First-principles data

We ran PBE on Hf2Ni3Si4 (Cmce, No. 64) ((001) biaxial strain, ε = +3%) and found that its lattice constant a is 5.347 Å, its lattice constant b is 14.09 Å, its lattice constant c is 6.741 Å, its density is 8.441 g/cm³, its mean distance to the nearest neighbour is 2.435 Å and its shortest distance from Si to its first shell of neighbours is 2.320 Å.
When Zn2SnO4 (Pbam) (-0.5% biaxial strain in the (001) plane) is calculated with r²SCAN, the lattice constant a is 5.172 Å, the lattice constant b is 9.544 Å, the lattice constant c is 3.273 Å, the density is 6.445 g/cm³, the mean distance to the nearest neighbour is 1.953 Å and the shortest distance from O to its first shell of neighbours is 1.931 Å. When unstrained Zn2SnO4 (spinel, Fd-3m) is measured, the density is 6.393 g/cm³ (X-ray density).
When Mn2SbO6 (P4_2/mnm, No. 136) is calculated with PBE+U, the lattice constant a is 4.640 Å and the lattice constant c is 9.166 Å.
When CoPd3GeSi3 (Pm, No. 6) (at p = 8 GPa) is calculated with PBE, the lattice constant a is 5.550 Å, the lattice constant b is 3.303 Å, the lattice constant c is 6.076 Å, the density is 7.979 g/cm³, the mean distance to the nearest neighbour is 2.374 Å and the shortest distance from Co to its first shell of neighbours is 2.291 Å.
When Ni4GeSi3 (R3, No. 146) is calculated with PBE, the lattice constant a is 6.436 Å, the lattice constant c is 8.015 Å, the density is 6.787 g/cm³, the mean distance to the nearest neighbour is 2.385 Å, the shortest distance from Ni to its first shell of neighbours is 2.363 Å and the longest distance from Ni to its first shell of neighbours is 2.889 Å.
When Pb2Si3C4Ge (P3m1, No. 156) ((0001) biaxial strain, ε = +1.5%) is calculated with rev-vdW-DF2, the lattice constant a is 3.245 Å, the lattice constant c is 17.07 Å, the density is 6.607 g/cm³, the mean distance to the nearest neighbour is 2.081 Å, the shortest distance from Si to its first shell of neighbours is 1.854 Å and the longest distance from Si to its first shell of neighbours is 1.967 Å.
When Cu3CSe (Amm2, No. 38) is calculated with PBE, the lattice constant a is 3.985 Å, the lattice constant b is 6.134 Å, the lattice constant c is 5.338 Å, the density is 7.168 g/cm³ and the mean distance to the nearest neighbour is 2.118 Å.
We ran PBEsol on KCaCO3F (P-6m2, No. 187) ((0001) biaxial strain, ε = -1.2%) and found that its lattice constant a is 5.016 Å, its lattice constant c is 4.470 Å, its density is 2.697 g/cm³, its mean distance to the nearest neighbour is 1.770 Å, its shortest distance from O to its first shell of neighbours is 1.292 Å and its longest distance from O to its first shell of neighbours is 1.292 Å. When unstrained KCaCO3F (P-6m2) is measured, a = 5.097, c = 4.455 Å.
We ran r²SCAN on CaGa2GeO6 (R-3, No. 148) (at p = 3 GPa) and found that its lattice constant a is 5.006 Å, its lattice constant c is 16.30 Å, its density is 4.903 g/cm³, its mean distance to the nearest neighbour is 1.955 Å and its mean distance from the Ge site to its 6 nearest neighbours is 1.907 Å.
When TaNbO5 (Pmm2) (-2% uniaxial strain along [001]) is calculated with PBE, the lattice constant a is 3.864 Å, the lattice constant b is 13.13 Å, the lattice constant c is 3.873 Å, the density is 5.984 g/cm³, the mean distance to the nearest neighbour is 1.906 Å and the shortest distance from Ta to its first shell of neighbours is 1.899 Å.
When Fe5CoPtNi (P4/mmm, No. 123) is calculated with PBEsol, the lattice constant a is 3.596 Å, the lattice constant c is 7.246 Å, the density is 10.49 g/cm³, the mean distance to the nearest neighbour is 2.486 Å, the shortest distance from Pt to its first shell of neighbours is 2.542 Å and the longest distance from Pt to its first shell of neighbours is 2.640 Å.
When Ba2ZnSb2 (Ibam, No. 72) ((001) biaxial strain, ε = -1%) is calculated with PBEsol, the lattice constant a is 7.063 Å, the lattice constant b is 13.91 Å, the lattice constant c is 6.940 Å, the density is 5.687 g/cm³, the mean distance to the nearest neighbour is 2.972 Å and the shortest distance from Zn to its first shell of neighbours is 2.749 Å. When Ba2ZnSb2 (Ibam) is measured, a = 7.192, b = 14.133, c = 6.96 Å (200 K, diffraction, on the paper's own axes).
When ScCo6InN2 (P4/mmm, No. 123) ((001) biaxial strain, ε = -2%) is calculated with PBEsol, the lattice constant a is 3.709 Å, the lattice constant c is 7.706 Å, the density is 8.482 g/cm³, the mean distance to the nearest neighbour is 2.022 Å, the shortest distance from Co to its first shell of neighbours is 1.854 Å and the longest distance from Co to its first shell of neighbours is 1.944 Å.
We ran PBEsol on BaCaCr2O6 (P4/mmm, No. 123) (FM state) and found that its lattice constant a is 3.836 Å, its lattice constant c is 7.545 Å, its density is 5.645 g/cm³ and its mean distance to the nearest neighbour is 2.043 Å.
We ran PBE on InCu7O4 (P2/m, No. 10) (+1.5% [001] uniaxial strain) and found that its lattice constant a is 4.380 Å, its lattice constant b is 5.909 Å, its lattice constant c is 6.936 Å, its density is 5.857 g/cm³, its mean distance to the nearest neighbour is 1.922 Å and its shortest distance from In to its first shell of neighbours is 2.499 Å.
When B20 osmium monosilicide is calculated with PBEsol, the lattice constant a is 4.743 Å, the density is 13.59 g/cm³ and the mean distance to the nearest neighbour is 2.381 Å. In experiments on it, a = 4.727 Å (experimental value quoted from Göransson et al.) and the density is 13.71 g/cm³ (FeSi type).
We ran PBE+U on Cs3Mn2ZnF9 (P6_3/mmc, No. 194) and found that its lattice constant a is 6.271 Å and its lattice constant c is 15.21 Å.
We ran PBE on TaNbC2 (R-3m) and found that its lattice constant a is 3.166 Å, its lattice constant c is 15.52 Å, its density is 11.02 g/cm³ and its mean distance to the nearest neighbour is 2.234 Å.
When WMoSe4 (P-6m2, No. 187) ((0001) biaxial strain, ε = -1%) is calculated with PBE+D3(BJ), the lattice constant a is 3.247 Å, the lattice constant c is 12.81 Å, the density is 8.458 g/cm³, the mean distance to the nearest neighbour is 2.526 Å, the shortest distance from Mo to its first shell of neighbours is 2.522 Å and the longest distance from Mo to its first shell of neighbours is 2.522 Å.
When SnSi2CGe2 (P3m1, No. 156) ((0001) biaxial strain, ε = -2%) is calculated with r²SCAN, the lattice constant a is 3.724 Å, the lattice constant c is 9.402 Å, the density is 4.884 g/cm³, the mean distance to the nearest neighbour is 2.170 Å, the shortest distance from Ge to its first shell of neighbours is 2.323 Å and the longest distance from Ge to its first shell of neighbours is 2.639 Å.
We ran PBEsol on α-cobalt (P6_3/mmc, No. 194) and found that its lattice constant a is 2.455 Å, its lattice constant c is 3.970 Å, its density is 9.447 g/cm³, its mean distance to the nearest neighbour is 2.439 Å and its shortest distance from Co to another atom is 2.439 Å. In the lab, Co (P63/mmc) shows a = 2.507, c = 4.069 Å (α, hP2, 298 K) and a density of 8.85 g/cm³ (α, hexagonal, 293 K).
We ran PBEsol on MgPdTe4 (P21/c) (+0.5% biaxial strain in the (010) plane) and found that its lattice constant a is 6.752 Å, its lattice constant b is 6.789 Å, its lattice constant c is 6.934 Å, its density is 6.699 g/cm³, its mean distance to the nearest neighbour is 2.735 Å and its shortest distance from Te to its first shell of neighbours is 2.674 Å.
When Ge2ZrTiO6 (Amm2) is calculated with r²SCAN, the lattice constant a is 7.718 Å, the lattice constant b is 5.702 Å, the lattice constant c is 6.058 Å, the density is 4.738 g/cm³ and the mean distance to the nearest neighbour is 1.895 Å.
When hafnium digermanide (Cmcm, No. 63) ((001) biaxial strain, ε = -1%) is calculated with r²SCAN, the lattice constant a is 3.747 Å, the lattice constant b is 14.84 Å, the lattice constant c is 3.769 Å, the density is 10.26 g/cm³, the mean distance to the nearest neighbour is 2.662 Å and the shortest distance from Ge to its first shell of neighbours is 2.582 Å. Experimentally, HfGe2 (Cmcm) has a = 3.815, b = 15.004, c = 3.78 Å (diffraction, on the paper's own axes).
When AgNO2 (Imm2) (+1.2% uniaxial strain along [100]) is calculated with r2SCAN+D3(BJ), the lattice constant a is 3.241 Å, the lattice constant b is 6.322 Å, the lattice constant c is 5.121 Å, the density is 4.871 g/cm³, the mean distance to the nearest neighbour is 1.503 Å and the mean transverse strain is -0.274 %. Measurements on AgNO2 (Imm2) find a = 3.528, b = 6.172, c = 5.181 Å (diffraction, on the paper's own axes). Measurements on unstrained AgNO2 (Imm2) find a density of 4.453 g/cm³.
We ran PBE on corundum-type rhodium sesquioxide ((0001) biaxial strain, ε = +1%) and found that its lattice constant a is 5.227 Å, its lattice constant c is 13.85 Å, its density is 7.714 g/cm³, its mean distance to the nearest neighbour is 2.058 Å, its shortest distance from O to its first shell of neighbours is 2.058 Å and its longest distance from O to its first shell of neighbours is 2.087 Å. When unstrained Rh2O3 (corundum type, R-3c) is measured, a = 5.11, c = 13.82 Å. When unstrained Rh2O3 (hexagonal, R-3c) is measured, the density is 8.2 g/cm³ (298 K).
When Ga3AlP2As2 (Amm2, No. 38) is calculated with PBE, the lattice constant a is 3.976 Å, the lattice constant b is 7.950 Å, the lattice constant c is 11.24 Å, the density is 4.185 g/cm³, the mean distance to the nearest neighbour is 2.417 Å and the shortest distance from Al to its first shell of neighbours is 2.397 Å.
We ran PBEsol on FeSi-type cobalt monosilicide and found that its lattice constant a is 4.386 Å, its density is 6.849 g/cm³, its mean distance to the nearest neighbour is 2.298 Å and its shortest distance from Co to another atom is 2.298 Å. When CoSi (P213) is measured, a = 4.447 Å (FeSi type (B20), X-ray diffraction) and the density is 6.506 g/cm³ (FeSi type).
We ran r²SCAN on In4Ga2As3Sb3 (C2, No. 5) and found that its lattice constant a is 18.47 Å, its lattice constant b is 6.208 Å, its lattice constant c is 6.184 Å, its density is 5.567 g/cm³, its mean distance to the nearest neighbour is 2.587 Å and its β of the conventional cell is 90.44 °.
We ran PBEsol on lithium nickelate (C2/m, No. 12) (at p = 10 GPa) and found that its lattice constant a is 4.868 Å, its lattice constant b is 2.811 Å, its lattice constant c is 5.566 Å, its density is 5.239 g/cm³, its mean distance to the nearest neighbour is 1.951 Å and its mean distance from the Ni site to its 4 nearest neighbours is 1.924 Å. Measurements on LiNiO2 (R-3m) at ambient pressure find a density of 4.78 g/cm³.
When CoPt2NiSi4 (Pm, No. 6) is calculated with PBEsol, the lattice constant a is 5.311 Å, the lattice constant b is 3.404 Å, the lattice constant c is 5.835 Å, the density is 9.763 g/cm³, the mean distance to the nearest neighbour is 2.306 Å and the β of the conventional cell is 90.14 °.
When Ga3AlP4 (Amm2, No. 38) (at p = 6 GPa) is calculated with PBEsol, the lattice constant a is 3.774 Å, the lattice constant b is 7.546 Å, the lattice constant c is 10.66 Å, the density is 3.938 g/cm³, the mean distance to the nearest neighbour is 2.309 Å and the shortest distance from P to its first shell of neighbours is 2.308 Å.